Formula	Space group	Case	Theory	Result	observed
Fe₂SiP	#26	-	SevenNet-l3i5 (machine-learned potential)	volume 11.5 Å³ per atom	-
PtAg₂Au₂	#10	superlattice with a 1 + 1 repeat	PBEsol	density of states within about 0.4 eV of the Fermi level 0.354 states/eV per atom	-
WSeS	#187	superlattice with a 2 + 2 repeat	HSE06@PBE	calculated band gap 1.31 eV	WSeS (P3m1): optical gap = 1.84 eV (film, 1 layer, photoluminescence band centre)
B3 AlSb	-	-	PET-OMAD-S (machine-learned potential)	bulk modulus 47 GPa	bulk modulus = 58.2 GPa (zincblende)
HfTiCN	#156	superlattice with a 3 + 3 repeat	MACE-MPA-0 (machine-learned potential)	volume 11.1 Å³ per atom	-
FeMnB₂	#31	-	PBE	density of states within about 0.4 eV of the Fermi level 0.580 states/eV per atom; spin polarisation near the Fermi level -41.27 %; largest spin moment on one atom 1.822 μB	-
YNiIr	#74	superlattice with a 1 + 1 repeat	PBEsol	volume 16.1 Å³ per atom	-
Sn₆SiGe	#115	superlattice with a 2 + 2 repeat	PET-MAD-S 1.6 (machine-learned potential)	formation energy 0.07 eV per atom	-